First-principles data

Crystal  Space group  System  Functional  Remark  Result  measured
C2H6Br5SeTa  Cmc21  -  HSE06+D3(BJ)  -  computed energy band gap 2.90 eV  -
Ba2NbO6Tl  C2/m  -  MACE-MPA-0 (machine-learned potential)  -  polycrystalline shear modulus in the Voigt-Reuss-Hill approximation 34.51 GPa; E_Hill 94.11 GPa; relative total energy (I4/m phase taken as zero) -0.29 meV atom⁻¹; Poisson's ratio ν_H in the Hill approximation 0.364; polycrystalline longitudinal sound velocity 4.770 km/s; speed of sound (shear waves, polycrystal) 2.208 km/s  -
Al4PtSc2Sn2  I4/mmm  -  SevenNet-0 (machine-learned potential)  -  heat of formation -0.66 eV atom⁻¹  -
In8RhU2  P4/mmm  -  PBEsol  not the ground state  net magnetization 0.44 Bohr magnetons per atom  -
PtAgF6  R-3  +3% uniaxial strain along [1-100]  r2SCAN  -  V/N 13.7 Å³ per atom  -
LiLaAu2Zn2  C2/m  -  PBEsol  doubtful: it relaxed to a cell whose proportions differ from the given one's by over 8%  computed energy band gap 0.00 eV  -
CaCdMg2Se4  Fmmm  -  LDA  doubtful: it includes the strain energy of another functional's geometry  heat of formation -1.30 eV atom⁻¹  -
Mn2PdTa3  P4/mmm  -  MACE-MPA-0 (machine-learned potential)  -  V/N 15.2 Å³ per atom  -
AgCa4N2Sn  Amm2  -  PET-OMAD-S (machine-learned potential)  -  K_0 50 GPa  -
CCuNO  P63mc  -  SevenNet-0 (machine-learned potential)  -  V/N 13.3 Å³ per atom  -
BeO  P42/mnm  -3% uniaxial strain along [100]  HSE06  -  computed min. direct gap 9.279 eV; total energy per atom referenced to zero strain 5.945 meV atom⁻¹; uniaxial stress (+ tensile, − compressive) -8.539 GPa  unstrained BeO (wurtzite, P63mc): band gap 10.6 eV
Au4CuBi4  I-42m  at 4 GPa  r2SCAN+D3(BJ)+SOC  -  DOS within ~0.2 eV of E_F 0.419 states/eV per atom  -